Simulation summary

HSE06 predicts that La2CrO6 in C2/c has a theoretical least direct gap of 3.30 eV and a theoretical band gap with spin-orbit coupling of 3.29 eV. Experiment gives La2CrO6 (C2/c) a band gap of 2.39 eV (powder, diffuse reflectance absorption edge). HSE06 gives PbPr2Se4 in I-42d (remark: 4f levels left out) a theoretical least direct gap of 2.41 eV and a theoretical band gap with spin-orbit coupling of 2.06 eV. HSE06 gives Mo₂Se₃S in P3m1, No. 156 a theoretical least direct gap of 1.50 eV. HSE06 predicts that SnCdAg₂Te₄ in I4̄2m, No. 121 has a theoretical least direct gap of 0.57 eV. r2SCAN+U predicts that TiMnCa₄O₈ in P1̄, No. 2 has a theoretical least direct gap of 2.43 eV. HSE06 gives Ga₃CuAs₂Te₂ in P4̄m2, No. 115 a theoretical least direct gap of 0.92 eV. HSE06 gives DyTlTe₂ in R3̄m, No. 166 (remark: 4f levels left out) a theoretical least direct gap of 2.04 eV. HSE06 predicts that Zn5Se4S in I-4 has a theoretical least direct gap of 2.50 eV, a theoretical band gap with spin-orbit coupling of 2.37 eV, a density of 4.99 g/cm³ and an energy above competing phases of 5 meV/atom. Experiment gives ZnS0.2Se0.8 (P63mc) a band gap of 2.84 eV (nanostructure, UV-vis absorption edge). HSE06 gives W₂HfO₈ in P3̄m1, No. 164 a theoretical least direct gap of 5.40 eV, a density of 5.81 g/cm³ and an energy above competing phases of 11 meV/atom. HSE06 predicts that LaYO₄ in Cm, No. 8 has a theoretical least direct gap of 5.62 eV. HSE06 gives rhombohedral FeF₃ in R3̄c, No. 167 a theoretical least direct gap of 5.41 eV. HSE06 predicts that Sn₂Al₂Ca₃SiO₁₂ in I4₁/acd, No. 142 has a theoretical least direct gap of 5.53 eV, a density of 4.43 g/cm³ and an energy above competing phases of -15 meV/atom.